Computed values

Bi2InGaO6 in P-6m2, no. 187
functional: MACE-MPA-0 (machine-learned potential)
remark: without LO-TO splitting
highest zone-center phonon: 594 cm-1

3C-SiC in F-43m, -3% uniaxial strain along [110]
functional: DFT-PBE
remark: without LO-TO splitting
highest zone-center phonon: 805 cm-1
measured: unstrained SiC (3C (zinc blende), F-43m): highest zone-centre phonon 797.5 cm⁻¹ (292 K, FTIR reflectance)

1T-tin diselenide, -2.25% uniaxial strain along [1-100], other dimensions held
functional: PBE+D3(BJ)
remark: without LO-TO splitting
highest zone-center phonon: 246 cm-1

NaAlGe in F-43m, no. 216
functional: MACE-MPA-0 (machine-learned potential)
remark: without LO-TO splitting
highest zone-center phonon: 244 cm-1

Ge3Si in P3m1, no. 156
functional: AM05
remark: without LO-TO splitting
highest zone-center phonon: 393 cm-1

AgCo2 in P-3m1, no. 164
functional: PET-OMat-S (machine-learned potential)
remark: without LO-TO splitting
highest zone-center phonon: 278 cm-1

In2AsSb in P3m1, no. 156
functional: WC
remark: without LO-TO splitting
highest zone-center phonon: 207 cm-1

NaAgO4 in P2/m, no. 10
functional: SevenNet-l3i5 (machine-learned potential)
remark: without LO-TO splitting
highest zone-center phonon: 1042 cm-1

LaZrTaO6 in P312
functional: PET-OMat-S (machine-learned potential)
remark: without LO-TO splitting
highest zone-center phonon: 711 cm-1

Ta2NbCN2 in P-6m2, no. 187
functional: PET-OMat-S (machine-learned potential)
remark: without LO-TO splitting
highest zone-center phonon: 656 cm-1

LaLuAl2O6 in P-3m1
functional: DFT-PBE
remark: without LO-TO splitting
highest zone-center phonon: 848 cm-1

Ga2AlAs2Sb in I-4m2, no. 119, +1% biaxial strain in the (001) plane, other dimensions held
functional: DFT-PBE
remark: without LO-TO splitting
highest zone-center phonon: 337 cm-1

cubic perovskite PbSnO3 in Pm-3m
functional: DFT-r2SCAN
remark: without LO-TO splitting
highest zone-center phonon: 684 cm-1

cadmium diarsenide in I4_122, no. 98, +3% biaxial strain in the (001) plane
functional: DFT-r2SCAN
remark: without LO-TO splitting
highest zone-center phonon: 249 cm-1

LiCuS in F-43m, no. 216
functional: DFT-PBEsol
remark: without LO-TO splitting
highest zone-center phonon: 390 cm-1

InGaS3 in R3c, -3% biaxial strain in the (0001) plane
functional: DFT-r2SCAN
remark: without LO-TO splitting
highest zone-center phonon: 376 cm-1

2H-WSe2 in P63/mmc, -3.6% uniaxial strain along [0001]
functional: PBE+D3(BJ)
remark: without LO-TO splitting
highest zone-center phonon: 309 cm-1
measured: unstrained WSe2 (P63/mmc): highest zone-centre phonon 310 cm⁻¹ (resonant Raman scattering)

Cd2HgSeTe2 in P3m1, no. 156
functional: revPBE+D3(BJ)
remark: without LO-TO splitting
highest zone-center phonon: 181 cm-1

CaMg2Pb in P4/mmm, no. 123
functional: DFT-PBEsol
remark: without LO-TO splitting
highest zone-center phonon: 206 cm-1

SnZnSe2 in R-3m, no. 166
functional: DFT-PBE
remark: without LO-TO splitting
highest zone-center phonon: 149 cm-1

vacancy-ordered double perovskite Cs2SnCl6 in Fm-3m, -3% biaxial strain in the (110) plane
functional: PET-OMAD-S (machine-learned potential)
remark: without LO-TO splitting
highest zone-center phonon: 299 cm-1
measured: unstrained Cs2SnCl6 (vacancy-ordered double perovskite, Fm-3m): highest zone-centre phonon 308 cm⁻¹ (powder, Raman spectroscopy)

Li2NiHfS4 in P2/m
functional: DFT-PBEsol
remark: without LO-TO splitting
highest zone-center phonon: 419 cm-1

In4PAsSb2 in R3m, no. 160
functional: PET-OMat-S (machine-learned potential)
remark: without LO-TO splitting
highest zone-center phonon: 284 cm-1

MoSi4C5 in P3m1
functional: PET-OMAD-S (machine-learned potential)
remark: without LO-TO splitting
highest zone-center phonon: 859 cm-1